{"formula": "MnCo5Al6", "sg": "Cmmm", "xc": "r²SCAN", "volume [Å³/atom]": 11.7}
{"formula": "corundum-type indium sesquioxide", "sg": "#167", "xc": "r2SCANh", "volume [Å³/atom]": 12.6, "measured": "volume 12.61 Å³/atom (diffraction)"}
{"formula": "Sn8Zn7CuAs16", "sg": "#82", "xc": "HSEsol", "volume [Å³/atom]": 24.5}
{"formula": "Sn15HfBi16O56", "sg": "#148", "xc": "r²SCAN", "volume [Å³/atom]": 13.9}
{"formula": "GaCd2CuSe4", "sg": "#121", "xc": "HSE06+D3", "volume [Å³/atom]": 24.3}
{"formula": "AuIn3P2Te2", "sg": "P-4m2", "xc": "r2SCAN+rVV10", "volume [Å³/atom]": 29.0}
{"formula": "W2CdCaO8", "sg": "#82", "xc": "r2SCAN+rVV10", "volume [Å³/atom]": 12.5}
{"formula": "scandium(III) oxide", "sg": "#167", "xc": "HSE", "volume [Å³/atom]": 11.6, "measured": "Sc2O3 (Ia-3): volume 11.89 Å³/atom (296 K, diffraction)"}